A (001)-oriented surface of B20 RuGe (4.8 Å film) was studied in MACE-MPA-0 (machine-learned potential), where its specific surface energy equals 1.48 J/m². F substituting for O (site 3 of 3) in Sb2O5 (Cmcm) (1 in 30) was studied in PBE+D3(BJ), where its a equals 4.002 Å, its lattice parameter b equals 10.32 Å, its c lattice constant equals 9.779 Å, its doped-site bond distance d_avg, averaged over the 3 nearest neighbours equals 2.318 Å and its ΔV/V (per-atom volumes) equals 2.244 %. Within MACE-MPA-0 (machine-learned potential), CaCuAlSb2 (P3m1, #156) is found to have a ΔH_f of -0.39 eV/atom. N_O (site 2 of 2) in orthorhombic LaCrO3 (8.33% N) was studied in PBEsol+U (remark: not the ground state), where its calculated maximum bandgap in the neighbourhood of the Fermi energy equals 0.923 eV and its calculated energy gap between occupied and unoccupied states equals 0.000 eV. Experimentally, undoped LaCrO3 (orthorhombic, Pnma) has an optical gap of 3.4 eV (optical measurement). N_O (next to 1 Fe) in La3FeO6 (R3, #146) (16.7% N) was studied in PBEsol+U, where its calculated maximum bandgap in the neighbourhood of the Fermi energy equals 0.779 eV and its calculated energy gap between occupied and unoccupied states equals 0.779 eV. Within LDA, WSSe (P-3m1, #164) is found to have a ΔH_f of -0.82 eV/atom. Bi substituting for Sn (site 5 of 6) in Sn6Ge3Si5 (P1) (1 in 12) was studied in r2SCAN, where its energy of substitution equals 0.70 eV. Within WC, Bi_Ru in marcasite-type RuTe2 (Pnnm, #58) (1 in 8) is found to have a calculated energy gap between occupied and unoccupied states of 0.000 eV. Pb_Sc (site 2 of 2) in YSc2InN4 (I-4m2, #119) (1 in 8) was studied in PBE (remark: doubtful), where its total magnetic moment per cell equals 0.364 μB and its maximum spin magnetic moment on a single atom equals 0.063 μB. Within PBEsol, a (100)-oriented surface of GaAl5 (C2/m, #12) (6.0 Å film) (remark: doubtful: the k-mesh, or the interpolation on it, may be too coarse) is found to have a N(E) within ~0.2 eV of E_F of 0.417 states/eV per atom. A (010)-oriented surface of TiO2-II (5.6 Å film) was studied in SCAN, where its electron affinity χ equals 4.66 eV. Measurements on TiO2 (rutile, P42/mnm) find an electron affinity of 4 eV. Within LAK, KPt2Se3 (R-3m, #166) is found to have a ΔH_f of -0.80 eV/atom. Within WC, a (100)-oriented surface of ordered PtGe0.5Si0.5 (Pmma, #51) (7.5 Å film) is found to have a N(E) within ~0.2 eV of E_F of 0.284 states/eV per atom. Within PBEsol, the (11-20) surface of TiSiC2 (P3m1) (9.7 Å film) is found to have a specific surface energy of 2.04 J/m². Within PBE, K2Al2ZrO6 (R-3m, #166) is found to have a mass per unit volume of 3.005 g/cm3, a mean distance to the closest neighbouring atom of 1.952 Å, an a of 5.855 Å, a c lattice constant of 17.83 Å and an average distance from Al to its 3 nearest neighbors of 1.704 Å. Within LDA, Cl_Se (site 1 of 3) in InGa3Se3S (P3m1, #156) (1 in 12) (remark: doubtful: it includes the strain energy of another functional's geometry) is found to have an energy of substitution of 0.41 eV. A (100)-oriented surface of NiCu6 (C2/m, #12) (8.4 Å film) was studied in PBE, where its work function φ equals 4.54 eV. Ta3Nb3C4N2 (C2, #5) was studied in PBE, where its ΔH_f equals -0.52 eV/atom. A (100)-oriented surface of Ga2AlP3 (Imm2, #44) (7.7 Å film) was studied in PBEsol, where its ionization energy equals 5.50 eV. The (001) surface of Hf2N2O (C2/c) (7.2 Å film) was studied in PBE0@PBE, where its calculated band gap E_g equals 4.98 eV. Within PBEsol, V_Ge⁰ in hexagonal GeO2 (27-atom cell) (remark: doubtful) is found to have a maximum spin magnetic moment on a single atom of 0.829 μB. MoB4 (Immm) was studied in PBEsol, where its N(E) within ~0.4 eV of E_F equals 0.101 states/eV per atom. Within PBEsol, WO3 (P4/nmm, #129) is found to have an a of 5.314 Å, a c lattice constant of 3.938 Å, a mass per unit volume of 6.925 g/cm3 and an average distance from W to its 6 nearest neighbors of 1.921 Å. In experiments on WO3 (P4/nmm), a = 5.303, c = 3.935 Å (diffraction). In experiments on WO3 (P21/c), the density is 7.16 g/cm³ (crystalline, approximate). Within PBEsol, a (110)-oriented surface of BeTe (F-43m, #216) (11.9 Å film) is found to have a mean distance to the closest neighbouring atom of 2.396 Å, a separation of the film's two opposite outermost atomic planes of 10.26 Å and a closest atom–atom distance of 2.365 Å.